{"formula": "Ga6InP4Sb3", "sg": "#8", "case": "+1.5% uniaxial strain along [010]", "xc": "r²SCAN+D4", "absorption edge at α = 10 μm⁻¹ [eV]": 1.954, "reflectance R at λ = 589 nm [%]": 38.59, "index of refraction at 589 nm": 4.168, "k (589 nm)": 0.663, "index of refraction at 193 nm": 1.111, "k (193 nm)": 2.592}
{"formula": "Ag3LaZr2", "sg": "#123", "xc": "BEEF-vdW", "remark": "without LO-TO splitting", "highest Γ-point phonon frequency [cm⁻¹]": 149}
{"formula": "ReS3SeW", "case": "two-dimensional structure, -1% uniaxial strain along a shortest lattice vector", "xc": "LDA", "DOS within ~0.2 eV of EF [states/eV per atom]": 0.478}
{"formula": "MgCu2O3", "sg": "Cmmm", "xc": "r²SCAN", "formation enthalpy [eV per atom]": -1.23}
{"formula": "NiAs-type NbS", "sg": "P63/mmc", "xc": "MVS", "DOS within ~0.2 eV of EF [states/eV per atom]": 0.647, "mean Fermi velocity ⟨vF⟩ [10⁵ m/s]": 5.599}
{"formula": "C4H6N4O3S2", "sg": "#2", "xc": "LDA", "calculated direct band gap [eV]": 3.381}
{"formula": "orthorhombic neodymium gallium oxide", "case": "+3% biaxial strain in the (001) plane, other dimensions held", "xc": "MACE-MPA-0 (machine-learned potential)", "energy relative to the unstrained structure [meV atom⁻¹]": 22.68, "mean in-plane stress (negative in compression) [GPa]": 9.275}
{"formula": "AlBaBr6", "sg": "#225", "xc": "r²SCAN", "formation enthalpy [eV per atom]": -1.47}
{"formula": "Hf2MgO5", "sg": "#63", "xc": "MS2", "absorption edge at α = 10 μm⁻¹ [eV]": 5.738, "reflectance R at λ = 589 nm [%]": 10.77, "index of refraction at 589 nm": 1.977, "k (589 nm)": 0.000, "index of refraction at 193 nm": 2.787, "k (193 nm)": 0.693}
{"formula": "Be2CdSe4Zn", "sg": "#121", "xc": "PET-OMat-S (machine-learned potential)", "B0 [GPa]": 60}
{"formula": "Co4GaMn3", "sg": "#139", "xc": "r²SCAN", "magnetic moment per atom [μB/atom]": 1.55}
{"formula": "Co2CrGaO6", "sg": "#146", "case": "+1.6% biaxial strain in the (0001) plane", "xc": "HSE06", "calculated Eg [eV]": 2.84}
{"formula": "AuSe2Sr", "sg": "#12", "xc": "HSE06", "remark": "doubtful: the cells may differ in a second way, such as a distortion that only some of them made, so their differences needn't come from the stated change", "formation enthalpy [eV per atom]": -0.83}
{"formula": "CoGaGe", "sg": "P4/nmm", "case": "-2.4% biaxial strain in the (001) plane", "xc": "PBEsol", "remark": "doubtful", "energy relative to the unstrained structure [meV atom⁻¹]": 13.46}
{"formula": "β-indium(II) selenide", "sg": "#194", "xc": "GW (G₀W₀@PBE)", "calculated direct band gap [eV]": 1.095, "lab value": "band gap 1.34 eV (as the energy of the lowest free exciton, at 17 K, by optical absorption, on a single crystal)"}
{"formula": "AsSe2", "sg": "#166", "xc": "HSE06+D3(BJ)", "DOS within ~0.2 eV of EF [states/eV per atom]": 0.405}
{"formula": "Ag2MgS3SeZr", "sg": "#6", "xc": "PBEsol", "volume [Å3/atom]": 21.0}
{"formula": "Ga4Hg3Sr2Zn", "sg": "#115", "xc": "PBEsol", "lowest ω_opt(Γ) (< 0 if imaginary) [cm⁻¹]": 28.64}
{"formula": "O4PtSn", "sg": "#65", "xc": "HSEsol", "CBM effective mass [mₑ]": 0.30}
{"formula": "InMoO4", "sg": "#65", "xc": "RPA@r²SCAN", "formation enthalpy [eV per atom]": -1.85}
{"formula": "BiIn2LaSe4", "sg": "#10", "case": "-2.4% biaxial strain in the (010) plane", "xc": "MACE-MPA-0 (machine-learned potential)", "energy relative to the unstrained structure [meV atom⁻¹]": 7.020, "mean in-plane stress (negative in compression) [GPa]": -1.537}
{"formula": "Fe4InTi", "sg": "#216", "xc": "MACE-MPA-0 (machine-learned potential)", "B0 [GPa]": 145}
{"formula": "manganese aluminum", "sg": "#221", "case": "spins parallel", "xc": "PBEsol+SOC", "calculated Eg [eV]": 0.00}
{"formula": "Se2Te", "sg": "C2", "xc": "BLYP+D3", "B0 [GPa]": 17}